AuZn3 in Pm-3m, No. 221 was studied in PET-OMat-S (machine-learned potential), where its lowest zone-center optical phonon frequency (negative if imaginary) equals 65.05 1/cm.
Within AM05, ZnO2 in Pa-3 (+1% biaxial strain in the (001) plane) is found to have a calculated band gap of 2.23 eV. Experimentally, ZnO2 (Pa-3) has a band gap of 4.6 eV (nanostructure, optical absorption).
Within GGA-PBEsol, ordered Cs0.5Rb0.5YO2 in P-6m2, No. 187 (keeping the CsRbLa2O4 lattice) is found to have a lowest zone-center optical phonon frequency (negative if imaginary) of 35.62 1/cm, a mean high-frequency relative permittivity of 3.969, a static refractive index n(0) averaged over directions of 1.992 and a birefringence Δn (ne − no) of -0.106.
Ni2SnSb in P-6m2, No. 187 was studied in HSE, where its bulk elastic modulus equals 129 GPa.
Within rVV10, Bi3SbS4Br4 in P1, No. 1 (+1.2% biaxial strain parallel to (100)) is found to have a lowest zone-center optical phonon frequency (negative if imaginary) of 30.88 1/cm.
Mg4SSe3 in Amm2 was studied in HISS, where its calculated band gap equals 4.14 eV.
Within r²SCAN, ordered Mo0.75W0.25Se3 in P-1, No. 2 is found to have a density of states within about 0.4 eV of the Fermi energy of 0.431 states/eV per atom.
Within LDA, ordered Ga0.75Al0.25P0.5Sb0.5 in Cmm2, No. 35 is found to have a hole eff. mass (directional harmonic avg.) of 0.127 m₀.